First-principles data

formula & symmetry & case & functional & remark & result & lab value \\
\hline
trigonal Ge5Si7 & P3m1 & - & PBE & - & lattice constant a 3.930 Å; lattice constant c 19.48 Å; density 3.568 g/cm³; mean distance to the nearest neighbour 2.401 Å & - \\
trigonal ordered Cd0.8Hg0.2Se & P3m1 & ordering with P3m1 symmetry, 20% of pairs unlike & r2SCAN & - & volume 29.1 Å³/atom & - \\
monoclinic Pb3SnTi2O9 & Cm & - & LAK & doubtful: it includes the strain energy of another functional's geometry & formation energy -2.32 eV/atom & - \\
monoclinic ordered SnS1.5Se0.5 & P2_1/m & - & r2SCAN+rVV10 & doubtful: it includes the strain energy of another functional's geometry & energy relative to the P2/m order -1.149 meV/atom & - \\
tetragonal LaLuAl2O6 & P4/mmm & 2.5 GPa & r2SCAN & doubtful & hole mass (harmonic mean over directions) 0.866 m_e & - \\
monoclinic Li6V2CrF18 & C2/m & - & PBE+U & - & volume 11.0 Å³/atom & - \\
tetragonal Sr2ZrPbO6 & I4/m & - & MACE-MPA-0 (machine-learned potential) & - & volume 14.8 Å³/atom & - \\
HfTiO4 & P21/c & +2% uniaxial strain along [100] & r2SCAN & - & volume 11.5 Å³/atom & - \\
NbReS4 & - & sheet, +4.8% in-plane biaxial strain & PBE & - & hole mass (harmonic mean over directions) 1.071 m_e; energy relative to the unstrained cell 60.85 meV/atom; mean in-plane stress, positive in tension 6.351 N/m & - \\
MoSSe & - & sheet, -1% in-plane biaxial strain & PBE+SOC & doubtful & electron affinity 3.53 eV & - \\
tetragonal Ge2CO2 & I-4m2 & - & PBE+D3 & - & elastic constant C33 39.77 GPa; elastic constant C44 27.15 GPa; Poisson's ratio (Hill average) 0.190 & - \\
cubic KBr & Fm-3m & lattice parameters set to KI values & r2SCAN & - & mean distance to the nearest neighbour 3.547 Å; mean distance from the Br site to its 6 nearest neighbours 3.547 Å & - \\
trigonal CdHgSTe & P3m1 & under biaxial strain of -1% in the (0001) plane & Stillinger-Weber (force field) & without LO-TO splitting & highest zone-center phonon 333 cm-1 & - \\
rhombohedral Cd2AsF & R3m & 2 GPa & LDA (VWN) & doubtful & density of states within about 0.2 eV of the Fermi level 0.047 states/eV per atom & - \\
orthorhombic In3As2Sb & Imm2 & -1% [100] uniaxial strain & MACE-MPA-0 (machine-learned potential) & - & energy relative to the unstrained cell 0.509 meV/atom; uniaxial stress, positive in tension -0.518 GPa & - \\
MgAl2S2Se2 & I41md & - & PET-OMAD-S (machine-learned potential) & - & lowest optical phonon at the zone centre (negative if imaginary) 92.86 cm⁻¹ & - \\
YPt2PbP & P4/nmm & - & r2SCAN & - & calculated band gap 0.00 eV & - \\
rhombohedral CsPbCl3 & R3m & - & PBEsol & - & calculated smallest direct gap 1.832 eV & - \\
rock-salt CdS & Fm-3m & - & SevenNet-l3i5 (machine-learned potential) & - & volume 20.9 Å³/atom & CdS (F-43m): volume 24.81 Å³/atom (diffraction) \\
orthorhombic Ge3TiO8 & Cmmm & - & AM05+U & doubtful: it relaxed to a cell whose proportions differ from the given one's by over 8% & electron effective mass 0.19 m_e & - \\
tetragonal Ca2TiRuO6 & P4/mmm & lattice parameters set to Sr2TiRuO6 values & HSE06 & doubtful & largest spin moment on one atom 1.143 μB & - \\
Ge3Si5 & Pm & - & PBE & - & hole mass (harmonic mean over directions) 0.165 m_e & - \\
Cd2ZnTe3 & P3m1 & - & rSCAN & - & calculated smallest direct gap 1.058 eV & - \\
tetragonal EuPd2Ge2 & P4/nmm & 4 GPa & PBE & - & volume 18.8 Å³/atom & - \\